Within GGA-PBEsol, C14 SrMg2 is found to have a heat of formation of -0.11 eV atom⁻¹. When SrMg2 (P63/mmc) is measured, the formation enthalpy is -21.3 kJ/mol (Laves phase).
ordered Si0.5Ge0.25Sn0.25 (P-4m2, tetragonal) ((001) biaxial strain, ε = +2%) was studied in GGA-PBEsol, where its theoretical band gap equals 0.00 eV.
Ta3Mn3Sn2 (P-6m2) was studied in MACE-MPA-0 (machine-learned potential), where its bulk elastic modulus equals 107 GPa.
ScTaMo2 (P2/m, monoclinic) was studied in revTPSS, where its mean density of states in a window of roughly ±0.2 eV centred on EF equals 0.945 states/eV per atom and its mean Fermi velocity ⟨vF⟩ equals 4.168 10⁵ m/s.
MgMn4O8 (R-3m, rhombohedral) (collinear AFM, moments changing sign from one (11-20) plane to the next) was studied in GGA-PBEsol, where its magnetic moment equals 0.13 Bohr magnetons per atom.
MnNiCl4 (Cmmm, orthorhombic) was studied in GGA-PBE, where its magnetic moment equals 0.50 Bohr magnetons per atom.
4H-stannic sulfide was studied in LDA (VWN) (remark: doubtful: it includes the strain energy of another functional's geometry), where its relative energy E_rel (reference: Fd-3m structure) equals -6.00 meV atom⁻¹.
Within r²SCAN, NiAs-type manganese monotelluride (-3% uniaxial strain parallel to [0001]) is found to have a largest local spin magnetic moment μ_spin of 4.231 μB. When unstrained MnTe (NiAs type, P63/mmc) is measured, the ordered moment is 5 μB (for Mn).
Ag4Cr2O5 (Fddd, orthorhombic) was studied in PBE+U, where its magnetic moment equals 0.00 Bohr magnetons per atom.
GaTaC2 (P63mc) was studied in PET-OMat-S+D3(BJ) (machine-learned potential), where its lowest ω_opt(Γ) (< 0 if imaginary) equals 49.65 1/cm.
ordered Nb0.5Ta0.5N (P-6m2, hexagonal) was studied in MACE-MPA-0 (machine-learned potential), where its heat of formation equals -1.09 eV atom⁻¹.
A 2D sheet of GeSSe (biaxial strain ε∥ = +1.5%) was studied in PBE+D3(BJ), where its strain energy Es equals 4.962 meV atom⁻¹ and its mean in-plane 2D stress (positive = tensile) equals 1.485 N/m.
ordered CdSn0.5Ge0.5O3 (R3, rhombohedral) was studied in GGA-PBEsol, where its electron effective mass equals 0.13 mₑ.
Within GGA-PBEsol, caesium hexafluorohafnate (Cs2HfF6) (P-3m1, trigonal) is found to have an average volume per atom of 19.2 Å^3/atom. In the lab, Cs2HfF6 (P-3m1) shows a volume of 19.65 Å³/atom (diffraction).
ZB indium monophosphide was studied in SevenNet-l3i5+D3(BJ) (machine-learned potential), where its average volume per atom equals 25.6 Å^3/atom. Experiment gives it a volume of 25.27 Å³/atom (diffraction).
ordered Ge0.5Si0.5O2 (P21/c, monoclinic) (-0.75% uniaxial strain parallel to [001]) was studied in GGA-PBEsol, where its maximum first-shell Si–neighbour separation r_max equals 1.837 Å and its average strain perpendicular to the loading direction equals 0.211 %.
Within GGA-PBE, SnPt3S4 (Pmmm, orthorhombic) (remark: doubtful: it includes the strain energy of another functional's geometry) is found to have a heat of formation of -0.30 eV atom⁻¹.
Within r²SCAN, Hf2ZrCN (R3m, rhombohedral) ((0001) biaxial strain, ε = -1%) is found to have a theoretical band gap of 0.00 eV.
SiGeC14 (Imm2) (-0.75% biaxial strain in the (100) plane) was studied in HSE06@PBE, where its theoretical band gap equals 2.71 eV.
GeO2 (C2/c) was studied in r²SCAN (remark: doubtful), where its direction-averaged hole mass mh (harmonic mean) equals 5.102 mₑ.
Within GGA-PBE, CuAlTe2 (I-42d) (+2.4% uniaxial strain along [110]) (remark: without LO-TO splitting) is found to have an ω_max(Γ) of 302 1/cm.
La3LuO6 (Cm) was studied in r²SCAN, where its average of the 7 shortest interatomic distances from the Lu site equals 2.432 Å.
ordered Sn0.5Si0.5O2 (C2221, orthorhombic) was studied in r²SCAN, where its bulk elastic modulus equals 11 GPa.
Within GGA-PBE, ordered Hf0.25Zr0.5Ti0.25O2 (Cmmm, orthorhombic) ((001) biaxial strain, ε = -1%) is found to have a lattice parameter a of 6.744 Å, a b lattice parameter of 6.774 Å, a c lattice constant of 6.414 Å, a mass per unit volume of 6.084 g/cm³, a nearest-neighbor distance averaged over all atoms of 2.027 Å and a shortest Zr–X distance (X in the first shell) of 2.096 Å.
Within GGA-PBEsol, Cd2SeTe (R3m) (on the lattice of Hg2SeTe) (remark: doubtful: the gap is so narrow that the bands may be crossed or inverted) is found to have a theoretical band gap of 0.13 eV.
Within GGA-PBEsol, titanium orthosilicate (TiSiO4) (C2, monoclinic) is found to have an average volume per atom of 18.1 Å^3/atom.
α-cristobalite silicon(IV) oxide (P41212, tetragonal) (+2% uniaxial strain parallel to [110]) was studied in GGA-PBE, where its average strain perpendicular to the loading direction equals 0.128 %.
tetragonal hafnium(IV) oxide (-1.6% uniaxial strain parallel to [100]) was studied in GGA-PBEsol (remark: without LO-TO splitting), where its ω_max(Γ) equals 673 1/cm. Experiment gives unstrained HfO2 (P21/c) a highest zone-centre phonon of 773 cm⁻¹ (Raman scattering).
Within LDA, NiAuIn2 (P2/m, monoclinic) is found to have a theoretical band gap of 0.00 eV.
Within r²SCAN, RuCo2NiSi8 (Pmmm, orthorhombic) ((001) biaxial strain, ε = -0.75%) is found to have a maximum first-shell Ru–neighbour separation r_max of 2.418 Å and a relative change in the (001) interplanar spacing of 0.723 %.
Within GFN1-xTB (tight binding), ordered In0.5Ga0.5As0.75Sb0.25 (R3m, rhombohedral) (-0.75% uniaxial strain parallel to [0001]) is found to have an average volume per atom of 26.5 Å^3/atom.
Nb4AsP3 (C2) (-3% biaxial strain in the (001) plane) was studied in LDA, where its theoretical band gap equals 0.00 eV.